{"formula": "Ba2LuBeO6B", "sg": "Cm", "xc": "r2SCAN", "atomic volume [Å³/atom]": 14}
{"formula": "NaHSe", "sg": "Cc", "xc": "r2SCAN", "formation energy with respect to competing phases [meV atom⁻¹]": 5}
{"formula": "corundum-type Tm2S3", "experiment": "volume 24.11 Å³/atom (diffraction)", "xc": "r2SCAN", "atomic volume [Å³/atom]": 24}
{"formula": "TaI4", "sg": "Cmc21", "xc": "r2SCAN+rVV10", "net magnetization [Bohr magnetons per atom]": 0.0}
{"formula": "Bi2Ge2PoTe4", "sg": "P3m1", "xc": "r2SCAN+D4", "exfoliation energy normalised by in-plane area [meV Å⁻²]": 20.8}
{"formula": "Hg3Li2Cs2S5", "sg": "Cm", "xc": "r2SCAN", "atomic volume [Å³/atom]": 27}
{"formula": "BaPtC2", "sg": "P4/mmm", "xc": "r2SCAN", "net magnetization [Bohr magnetons per atom]": 0.0}
{"formula": "FeMnF8", "sg": "Imm2", "xc": "r2SCAN+U", "E_f [eV per atom]": -2.2}
{"formula": "RuNiF6", "sg": "R-3", "xc": "r2SCAN+U", "frozen-geometry energy gain of ferromagnetic over antiparallel order [meV per magnetic atom]": -14.2, "Δ(E_AFM − E_FM) per +1% volumetric strain [meV per magnetic atom]": 1.06, "local moment size ratio m_FM/m_AFM": 1.02, "volume change on going from antiparallel to parallel spin order [%]": 0.92, "relative decrease in the AFM stabilization energy for a 1% volume expansion [%]": 7.5, "AFM stabilization energy relative to FM order at identical geometry [meV per magnetic atom]": 14}
{"formula": "PdCoRb2F6", "sg": "Fm-3m", "xc": "r2SCANh", "site magnetic moment (max.) [Bohr magnetons]": 2.58, "J_s [T]": 0.08}
{"formula": "VOCl2", "sg": "Imm2", "xc": "r2SCAN+U+rVV10", "calculated energy gap [eV]": 2.0}
{"formula": "CrLiNaO4", "sg": "I-4", "xc": "PBE", "atomic volume [Å³/atom]": 15}
{"formula": "AgKRbAs", "sg": "Ama2", "xc": "a fit to the RPA's screening (on r2SCAN's bands)", "range-separation parameter [Å⁻¹]": 1.13}
{"formula": "LaPSe", "sg": "Pnma", "xc": "PBE", "volumetric mass density [g/cc]": 5.66, "formation energy with respect to competing phases [meV atom⁻¹]": 54, "cohesive energy of the solid [eV per atom]": 4.94, "total density of states (TDOS) at E_F [per eV per atom]": 0.04}
{"formula": "CoRb2F4", "sg": "I4/mmm", "xc": "r2SCAN+rVV10", "volumetric mass density [g/cc]": 4.44, "formation energy with respect to competing phases [meV atom⁻¹]": -20, "cohesive energy of the solid [eV per atom]": 4.20}
{"formula": "KB3C", "sg": "Pnma", "xc": "r2SCAN", "volumetric mass density [g/cc]": 2.85, "cohesive energy of the solid [eV per atom]": 5.29}
{"formula": "K2GeSi", "sg": "C2/c", "xc": "r2SCAN", "net magnetization [Bohr magnetons per atom]": 0.0}
{"formula": "USrNaTe3", "sg": "C2/m", "xc": "PBE", "site magnetic moment (max.) [Bohr magnetons]": 2.72, "J_s [T]": 0.17, "Fermi-level spin polarization magnitude [%]": 100, "energy of the lowest non-ferromagnetic order relative to the ferromagnetic state [meV per magnetic atom]": 5}
{"formula": "CdO", "sg": "Fm-3m", "experiment": "band gap 0.84 eV (rocksalt, 300 K, indirect)", "xc": "HSE06 with spin-orbit coupling", "calculated energy gap [eV]": 0.9}
{"formula": "WSeS", "sg": "P-3m1", "experiment": "WSeS (P3m1): optical gap 1.89 eV (film, 1 layer, 4 K, reflectance contrast and photoluminescence)", "xc": "r2SCAN+rVV10", "calculated energy gap [eV]": 1.0}
{"formula": "half-Heusler NiMgSb", "xc": "PBEsol", "volumetric mass density [g/cc]": 6.27, "total density of states (TDOS) at E_F [per eV per atom]": 0.48}
{"formula": "Bi2SnTe4", "sg": "R-3m", "experiment": "density 7.49 g/cm³ (trigonal, calculated from lattice parameters)", "xc": "r2SCAN+rVV10", "volumetric mass density [g/cc]": 7.29, "formation energy with respect to competing phases [meV atom⁻¹]": 0, "cohesive energy of the solid [eV per atom]": 2.93}
{"formula": "Lu2NbO5(OH)", "sg": "P21", "xc": "r2SCAN", "atomic volume [Å³/atom]": 12}
{"formula": "Ni3Lu4", "sg": "I-43d", "xc": "r2SCAN", "E_f [eV per atom]": -0.3}